Computed values

rhombohedral Al₅P₂As₃ (space group R3m, rhombohedral) by HSE03 → calculated minimum direct energy gap 2.666 eV
Ga3NPAs (space group P3m1), (11-20) surface, 3.7 Å film by DFT (PBE) → CBM depth below vacuum 3.43 eV
SbAs₃P₃I₃, 2D sheet by DFT (PBE) → average distance from each atom to its closest neighbor 2.590 angstrom, thickness between the outermost atoms 6.210 angstrom, length of lattice vector a 3.679 angstrom, unit-cell parameter b 9.420 angstrom, average distance from As to its 3 nearest neighbors 2.438 angstrom, average distance from Sb to its 3 nearest neighbors 2.919 angstrom
rhombohedral magnesium zinc oxide MgZnO₂ (space group R3m, rhombohedral), under +3% of biaxial strain in the (0001) plane ({111} on the underlying cubic axes) by DFT (PBE) → length of lattice vector a 3.369 angstrom, length of lattice vector c 15.59 angstrom
rhombohedral graphite (C) (space group R-3m), neutral C interstitial, 32-atom cell, from the pure elements by rVV10 (remark: doubtful: it includes the strain energy of another functional's geometry) → ΔEf 7.33 eV
orthorhombic palladium silicide (Pd₂Si) (space group Pnma, orthorhombic), neutral Pd vacancy (VPd) (4-fold site), 24-atom cell by LAK → N(E) within ~0.4 eV of EF 0.197 states/eV per atom
rhombohedral Sc₂CSe (space group R3̄m, rhombohedral), (112̄0) surface plane, 5.3 Å film by DFT (PBEsol) → workfunction 3.67 eV
cubic selenium (Se) (space group Pm3̄m, cubic) by r²SCAN+D4 → average volume per atom 22.0 Å³/atom; vs experimental value: Se (P21/c): volume 29.25 Å³/atom (150 K, diffraction)
In2AlAs3 (space group P3m1), (11-20) surface, 8.5 Å film by HSE06 hybrid DFT → ionization potential 5.50 eV
triclinic Fe₄Sb₃AsS₄ (space group P1, triclinic) by DFT (PBEsol) → formation energy from the elements -0.51 eV/atom
NbVC (space group P3m1), (11-20) surface, 4.5 Å film by DFT (PBE) → calculated energy band gap 0.00 eV
In2GaP3 (space group I-4m2) by PET-OMat-S+D3(BJ) (machine-learned potential) → average volume per atom 23.7 Å³/atom
trigonal Ge₃Si (space group P3m1, trigonal), neutral Ge vacancy (VGe) (site 5 of 6), 32-atom cell, Ge-rich by DFT (PBEsol) (remark: doubtful) → ΔEf 2.26 eV
α-tin monoxide (space group P4/nmm, tetragonal), 2D sheet, 2 layers by PBE+D3(BJ) → CBM depth below vacuum 3.52 eV; vs experimental value: SnO (P4/nmm): electron affinity 3.8 eV (printed film about 4 nm thick, UPS)
orthorhombic magnesium iron fluoride MgFeF₄ (space group Cmmm, orthorhombic), (100) surface plane, 6.7 Å film by r2SCAN meta-GGA → surface energy γ 0.65 J m-2
MgZn2S3 (space group Cm) by DFT-LDA → calculated energy band gap 2.36 eV
trigonal Al₆As₂PSb₃ (space group P31m, trigonal) by r2SCAN meta-GGA → harmonic average of the effective mass of holes over crystal directions 0.273 m_0, Hill-averaged shear modulus GH 37.43 GPa, aggregate Young's modulus Y (VRH) 94.20 GPa, maximum zone-centre vibrational frequency of the computational cell 402.9 cm^-1, mixing energy relative to Al₂AsSb and Al₂PSb in the P3m1 structure -0.989 meV per atom
r-BN (space group R3m), sheet, 1 layer by DFT-LDA → cleavage energy 0.17 J m-2
orthorhombic magnesium zinc oxide Mg₂ZnO₃ (space group Immm, orthorhombic), (001) surface plane, 18.1 Å film by HSE06 hybrid DFT → calculated energy band gap 2.89 eV
orthorhombic zirconium dioxide (ZrO₂) (space group Pca2₁, orthorhombic), (100) surface plane, 8.0 Å film by DFT-LDA → ionization potential 7.33 eV
rhombohedral zinc cadmium tin oxide ZnCdSn₂O₆ (space group R3, rhombohedral) by SevenNet-0 (machine-learned potential) → average volume per atom 12.7 Å³/atom
Mo4S3Te5 (space group Pm), sheet, 1 layer by PBE+D3(BJ) → N(E) within ~0.2 eV of EF 0.304 states/eV per atom
monoclinic Li₆Cl₅Br (space group P2/m, monoclinic), neutral Cl vacancy (VCl) (site 2 of 3), 24-atom cell by MS2 → calculated largest Eg near the Fermi energy 2.892 eV, calculated highest occupied to lowest unoccupied eigenvalue gap 0.725 eV
tetragonal KCsH₂F₄ (space group I422, tetragonal) by DFT (PBEsol) → harmonic average of the effective mass of holes over crystal directions 2.945 m_0, maximum zone-centre vibrational frequency of the computational cell 1634 cm^-1, mixing energy relative to CsHF₂ and KHF₂ in the I4/mcm structure 23.27 meV per atom